LaNi2Ge2 (Fmmm)
functional: GGA-PBEsol
volume: 17 Å³/atom

Ag2Ni2Cd3Sn3 (Pm, No. 6)
functional: GGA-PBE
volume: 21 Å³/atom

Zr3GeO8 (I-42m, No. 121)
functional: MACE-MPA-0 (machine-learned potential)
volume: 11 Å³/atom
observed: volume = 10.91 Å³/atom (diffraction)

Sc2In3AlN6 (P2/m, No. 10)
functional: PET-OMat-S+D3(BJ) (machine-learned potential)
volume: 12 Å³/atom

K2AgP (Cmcm, No. 63)
functional: PET-MAD-S 1.6+D3(BJ) (machine-learned potential)
volume: 27 Å³/atom
observed: volume = 28.14 Å³/atom (diffraction)

CuAgBr2 (P-4m2)
functional: r2SCAN+D4
volume: 26 Å³/atom

HfZrAs4 (Pmn2_1, No. 31)
functional: GGA-PBEsol
volume: 18 Å³/atom

Li2TaNbO6 (R3, No. 146)
functional: GGA-PBE
volume: 12 Å³/atom